Calculated properties

When In4Te3 (Pnnm, No. 58) is calculated with BLYP (remark: it relaxed far from the starting structure), the lattice constant a is 13.649 Å, the lattice constant b is 17.668 Å and the lattice constant c is 4.588 Å. Experimentally, it has a = 12.749 Å (single crystal, single-crystal X-ray diffraction, on the paper's own axes).

When rock salt RbF is calculated with optB88-vdW, the lattice constant a is 5.635 Å. Measurements on RbF (Fm-3m) find a = 5.652 Å (fcc, 298 K).

We ran HSEsol on t-Na3SbS4 and found that its lattice constant a is 7.080 Å and its lattice constant c is 7.233 Å. Measurements on it find a = 7.167, c = 7.299 Å (298 K, powder XRD).

We ran revPBE+D3 on beryllonite (NaBePO4) (P21/c) and found that its lattice constant a is 8.133 Å, its lattice constant b is 7.775 Å, its lattice constant c is 16.383 Å and its cell angle β is 119.71 degrees.

When KFeO2 (Pbca, No. 61) is calculated with PBE+D3, the lattice constant a is 5.554 Å, the lattice constant b is 11.166 Å and the lattice constant c is 15.916 Å. In experiments on it, a = 5.6, b = 11.26, c = 15.941 Å (320 K, neutron powder diffraction, on the paper's own axes).

When ThCr2Si2-type BaPd2As2 (I4/mmm, No. 139) is calculated with optB88-vdW, the lattice constant a is 4.526 Å and the lattice constant c is 10.525 Å. Experiment gives it a = 4.489, c = 10.322 Å (ThCr2Si2-type tetragonal, single crystal, 300 K, powder X-ray diffraction).

We ran MS2 on cotunnite (PbCl2) and found that its lattice constant a is 7.636 Å, its lattice constant b is 4.526 Å and its lattice constant c is 9.171 Å. In the lab, it shows a = 7.608, b = 4.525, c = 9.03 Å (on the paper's own axes).

When Tl3CuNb2Se12 (P21/c, No. 14) is calculated with r2SCAN-L, the lattice constant a is 9.727 Å, the lattice constant b is 13.602 Å, the lattice constant c is 17.205 Å and the cell angle β is 118.09 degrees.

When AlO(OH) (Pmn21) is calculated with BEEF-vdW, the lattice constant a is 2.861 Å, the lattice constant b is 4.313 Å and the lattice constant c is 4.803 Å. Measurements on AlO(OH) (Pmn21) find a = 2.832, b = 4.224, c = 4.713 Å (diffraction, on the paper's own axes).

When Mo3Sb7 (Im-3m) is calculated with AM05, the lattice constant a is 9.523 Å. In the lab, Mo3Sb7 (Im-3m) shows a = 9.569 Å (Guinier X-ray powder diffraction).

When rock salt YbS (Fm-3m, No. 225) is calculated with PBEsol, the lattice constant a is 5.465 Å. In the lab, it shows a = 5.695 Å (polycrystal, 300 K, X-ray diffraction).

We ran BEEF-vdW on LiSrBO3 (P21/c, No. 14) and found that its lattice constant a is 6.673 Å, its lattice constant b is 6.715 Å, its lattice constant c is 7.882 Å and its cell angle β is 123.60 degrees. Experimentally, LiSrBO3 (P21/c) has a = 6.476, b = 6.684 Å (diffraction, on the paper's own axes).

We ran HSE06 on PbCl2-type SnCl2 and found that its lattice constant a is 8.203 Å, its lattice constant b is 4.270 Å and its lattice constant c is 10.339 Å. Measurements on SnCl2 (Pnma) find a = 7.793, b = 4.43, c = 9.207 Å (diffraction, on the paper's own axes).

When SnP2S6 (R3, No. 146) is calculated with BEEF-vdW, the lattice constant a is 6.154 Å and the lattice constant c is 20.887 Å. When SnP2S6 (R3) is measured, a = 5.999, c = 19.424 Å (layered rhombohedral R3, hexagonal setting).

When vacancy-ordered double perovskite Rb2SnBr6 (Fm-3m, No. 225) is calculated with rev-vdW-DF2, the lattice constant a is 10.640 Å. In the lab, it shows a = 10.577 Å (single crystal, 101 K, single-crystal X-ray diffraction).

When L21 Co2TiSi is calculated with HSE06, the lattice constant a is 5.731 Å. Experimentally, it has a = 5.747 Å (polycrystal, 295 K, X-ray diffraction).

We ran vdW-DF-cx on Fe3Al (Fm-3m) and found that its lattice constant a is 5.678 Å. In the lab, it shows a = 5.793 Å (D03, XRD).

When 1:2 ordered perovskite Ba3MgNb2O9 is calculated with r2SCAN+D3, the lattice constant a is 5.765 Å and the lattice constant c is 7.076 Å. Measurements on it find a = 5.776, c = 7.089 Å (perovskite, ceramic).

When Zn2PN3 (Cmc21, No. 36) is calculated with vdW-DF2, the lattice constant a is 9.574 Å, the lattice constant b is 5.599 Å and the lattice constant c is 5.086 Å. In the lab, it shows a = 9.378, b = 5.477, c = 4.924 Å (powder X-ray diffraction, on the paper's own axes).

We ran vdW-DF3-opt2 on Ti3AlC2 MAX phase and found that its lattice constant a is 3.064 Å and its lattice constant c is 18.545 Å. Experimentally, it has a = 3.06, c = 18.66 Å (powder, X-ray diffraction).

When body-centered cubic Rb is calculated with r2SCAN+D4, the lattice constant a is 5.721 Å. Measurements on Rb (Im-3m) find a = 5.705 Å (bcc, 293 K).

We ran HSE06+D3 on pyrochlore Nd2Zr2O7 and found that its lattice constant a is 10.608 Å. Measurements on Nd2Zr2O7 (Fd-3m) find a = 10.648 Å (pyrochlore).

When ScNi (Pm-3m, No. 221) is calculated with BEEF-vdW, the lattice constant a is 3.176 Å. As measured, it has a = 3.171 Å (diffraction).

We ran B3LYP on CsLu7S11 (Cmce) and found that its lattice constant a is 15.607 Å, its lattice constant b is 13.587 Å and its lattice constant c is 19.090 Å. Experimentally, it has a = 15.228, b = 13.357, c = 18.777 Å (293 K, diffraction, on the paper's own axes).